DFT results

At the DFT (PBEsol) level, Ga4PAs3 (space group Pc, monoclinic) shows a m_h* (harmonic average over directions) of 0.107 m_e.
At the PET-OMAD-S (machine-learned potential) level, Pt2GeSi (space group Pmma, orthorhombic) (-1% biaxial strain in the (001) plane) shows an E(ε) − E(0) of 2.556 meV/atom and a mean in-plane stress (negative in compression) of -2.728 GPa.
According to DFT (PBEsol), hexagonal Gd2O3 (space group P-3m1) (+1% biaxial strain in the (0001) plane) has a mean atomic volume of 14.0 Å³ per atom. In the lab, unstrained Gd2O3 (Ia-3) shows a volume of 15.80 Å³/atom (293 K, diffraction).
At the DFT (PBE) level, HfGeO4 (space group P-4m2) shows a mean atomic volume of 10.9 Å³ per atom. As measured, HfGeO4 (I41/a) has a volume of 10.34 Å³/atom (diffraction).
According to DFT (PBEsol), Sb2GaAs3 (space group I-4m2, tetragonal) has a mean atomic volume of 27.9 Å³ per atom.
At the rev-vdW-DF2 level, CoGeH3 (space group Cmcm, orthorhombic) (on the lattice of CoSnH3) shows a mean nearest-neighbour (NN) spacing of 1.414 Å and a mean Ge-site bond distance (CN = 3) of 2.279 Å.
At the DFT (PBE) level, lead zirconate titanate 50/50 (space group P4/mmm, tetragonal) shows a lowest Γ-point phonon frequency excluding acoustic modes (imaginary reported as negative) of -238.3 1/cm.
According to PET-MAD-S 1.6 (machine-learned potential), ZrTa2 (space group I4/mmm) (remark: without LO-TO splitting) has a maximum zone-center phonon frequency (no LO-TO splitting) of 143 1/cm.
According to DFT (r2SCAN), Cr3AlB4 (space group Pmmm, orthorhombic) (-1.5% uniaxial strain along [010]) has a density of states within about 0.2 eV of the Fermi energy of 0.402 states/eV per atom.
According to DFT (PBE), PdAgSn8 (space group C222, orthorhombic) has a density of states within about 0.2 eV of the Fermi energy of 0.391 states/eV per atom.
At the PET-MAD-S 1.6 (machine-learned potential) level, Ga2AlPAs2 (space group I-4m2, tetragonal) shows a formation energy from the elements of -0.52 eV atom⁻¹.
At the DFT (LDA) level, a two-dimensional structure of molybdenum(IV) selenide (-2.4% uniaxial strain in its plane, at right angles to a shortest lattice vector) (remark: without LO-TO splitting) shows a maximum zone-center phonon frequency (no LO-TO splitting) of 361 1/cm.